With revPBE, we obtain for trigonal Te [P3_121, no. 152] a volume of 36.6 Å³/atom. Measurements on it find a volume of 33.94 Å³/atom (diffraction).

With GFN1-xTB (tight binding), we obtain for WMo2ReS8 [Cm] (-3% uniaxial strain along [010]) (remark: doubtful: it relaxed to a cell whose proportions differ from the given one's by over 8%) a volume of 17.2 Å³/atom.

Calculations on Al2O6SnSr [P4/mmm, no. 123] (8 GPa) with LDA yield a volume of 9.6 Å³/atom.

Calculations on Mo2NbReS8 [P3m1, no. 156] with PBE+D3(BJ) yield a volume of 17.5 Å³/atom.

With SevenNet-l3i5 (machine-learned potential), we obtain for YSc4GaN6 [C2] a volume of 11.9 Å³/atom.

With PBE, we obtain for ordered Al0.25Ga0.75Sb [P-43m, no. 215] a volume of 30.1 Å³/atom.

With r2SCAN+rVV10, we obtain for CoPSe3 [R-3, no. 148] (8 GPa) a volume of 17.4 Å³/atom.

With PET-OMat-S (machine-learned potential), we obtain for Co2Mn [I4/mcm] a volume of 11.1 Å³/atom.

With PET-OMat-S (machine-learned potential), we obtain for shandite-type Ni3S2Sn2 a volume of 16.6 Å³/atom. As measured, it has a volume of 16.25 Å³/atom (diffraction).

With PBE+D3, we obtain for Al2NP [R3m, no. 160] (+0.5% [11-20] uniaxial strain) a volume of 15.1 Å³/atom.

Calculations on AuPd3 [I4/mmm, no. 139] with r2SCAN yield a volume of 15.5 Å³/atom.

With SevenNet-0 (machine-learned potential), we obtain for BrO2Ta [P4/mmm, no. 123] a volume of 19.7 Å³/atom.

Calculations on Sn4S5Se3 [Cm] (Cm order with 33% unlike pairs) with LDA yield a volume of 22.6 Å³/atom.

Calculations on In3NSb2 [P3m1, no. 156] with optB88-vdW yield a volume of 29.5 Å³/atom.

Calculations on Ba2RuTaO6 [P4/mmm] with PBEsol yield a volume of 13.1 Å³/atom.

Calculations on AgTe3 [Im-3m, no. 229] with PET-OMat-S (machine-learned potential) yield a volume of 28.8 Å³/atom. Experimentally, AgTe3 (R3m) has a volume of 28.44 Å³/atom (diffraction).

Calculations on GaIn2PSb2 [P3m1, no. 156] with LDA yield a volume of 28.7 Å³/atom.

Calculations on O6Pb2TiZr [Pmm2, no. 25] (+0.75% [100] uniaxial strain) with PBEsol yield a volume of 13.6 Å³/atom.

With PBEsol, we obtain for Sn3GeSi2N8 [Pm] (+2% biaxial strain in the (001) plane) a volume of 13.7 Å³/atom.

Calculations on Cd6S2SeTe3 [Cm, no. 8] with PET-MAD-S 1.6 (machine-learned potential) yield a volume of 30.6 Å³/atom.

With LDA, we obtain for MnO6Sr2Ti [P4/mmm, no. 123] (remark: not the ground state) a volume of 11.0 Å³/atom.

Calculations on Pt6SnZn [P4/mmm, no. 123] (-1.2% [001] uniaxial strain) with PET-OMat-S (machine-learned potential) yield a volume of 15.9 Å³/atom.

Calculations on N2SrTi [P4/nmm, no. 129] (20 GPa) with MACE-MPA-0+D3(BJ) (machine-learned potential) yield a volume of 12.7 Å³/atom.

Calculations on BiMnPdSb [P3m1, no. 156] ((0001) in-plane biaxial strain of +0.75%) with PBEsol yield a volume of 21.1 Å³/atom.